Calculations on a (010) surface slab of AlInN2 (about 12 Å thick (on the ordered crystal's own axes)) with DFT-PBE yield a calculated E_gap of 1.02 eV.
Calculations on a (110) surface slab of CdSe (cadmium(II) selenide) (about 9 Å thick, with S for the outermost Se) with HSE06@PBE yield a calculated E_gap of 2.19 eV.
With hybrid DFT (HSE06), we obtain for Mg2N4SiSn (I-4, #82) a calculated E_gap of 3.43 eV.
Calculations on the (010) surface of FeNiB2 (Pmn21) (10.2 Å film) with DFT (r2SCAN) yield a calculated E_gap of 0.00 eV.
With hybrid DFT (HSE06), we obtain for α-PbO2-type tin(IV) oxide (Pbcn, #60) a calculated E_gap of 2.69 eV. As measured, SnO2 (Pbcn) has a band gap of 3.74 eV (film, optical transmission).
With DFT-PBEsol, we obtain for a (001)-oriented surface of Ge2Si (C2/c, #15) (6.5 Å film, hydrogen-capped) a calculated E_gap of 1.10 eV.
With DFT (LDA), we obtain for a sheet of 3R-TaS2 (R3m) (3 layers) a calculated E_gap of 0.00 eV.
With HSE06@PBE, we obtain for the (110) surface of zinc-blende BeS (F-43m) (20.7 Å film) a calculated E_gap of 3.85 eV. In experiments on bulk BeS (F-43m), the band gap is 5.5 eV.
With DFT-PBEsol, we obtain for Bi3K5Sr2 (I4/mmm, #139) (remark: doubtful: the gap is so narrow that the bands may be crossed or inverted) a calculated E_gap of 0.03 eV.
With HSE06@PBE, we obtain for a (100)-oriented surface of α-cristobalite-like carbon dioxide (4.1 Å film) a calculated E_gap of 6.87 eV.
Calculations on the (001) surface of SnGe2O6 (C2/c) (8.0 Å film) with DFT-PBE yield a calculated E_gap of 1.08 eV.
Calculations on a (010)-oriented surface of FeB-type NiY (8.1 Å film) with DFT-PBEsol yield a calculated E_gap of 0.00 eV.
With DFT-PBE, we obtain for ZnAl2Se4 (Fd-3m) a calculated E_gap of 1.43 eV. In experiments on ZnAl2Se4 (I-4), the band gap is 3.52 eV (at 13 K, by optical spectroscopy, on a single crystal).
With HSE06@PBE, we obtain for PtF4 (Fdd2) a calculated E_gap of 3.21 eV.
With HSE06@PBE, we obtain for GeO8SiZr2 (I-4, #82) a calculated E_gap of 6.20 eV.
Calculations on CGe3Si3Sn (Cm, #8) with DFT-PBE (remark: doubtful: so small a gap may close between the k-points) yield a calculated E_gap of 0.05 eV.
Calculations on the (010) surface of BiSbTe4 (C2/m) (9.2 Å film) with DFT-PBEsol (remark: doubtful: the gap is so narrow that the bands may be crossed or inverted) yield a calculated E_gap of 0.10 eV.
With PBE0@PBE, we obtain for a (110)-oriented surface of zinc-blende ZnO (9.7 Å film) a calculated E_gap of 3.52 eV. Experimentally, bulk ZnO (zinc blende, F-43m) has a band gap of 3.27 eV.
Calculations on AlInS3 (R3c, #161) with DFT-PBEsol yield a calculated E_gap of 1.59 eV.
With hybrid DFT (HSE06), we obtain for CaMg2Sb2 (P-3m1, #164) a calculated E_gap of 1.41 eV.
Calculations on GeHfO8SiZr (I-4, #82) with r2SCAN+D3(BJ) yield a calculated E_gap of 4.93 eV.
Calculations on HfO8Ti3 (C2/m, #12) with DFT-PBEsol yield a calculated E_gap of 1.97 eV.
With LDA (VWN), we obtain for the (10-11) surface of LaAu2 (P6/mmm) (5.4 Å film) a calculated E_gap of 0.00 eV.
With DFT (LDA), we obtain for a (100)-oriented surface of β-gallium sesquioxide (17.9 Å film) a calculated E_gap of 2.11 eV. Measurements on bulk Ga2O3 (β, C2/m) find an optical gap of 4.7 eV (single crystal, (100) face, UV transmission).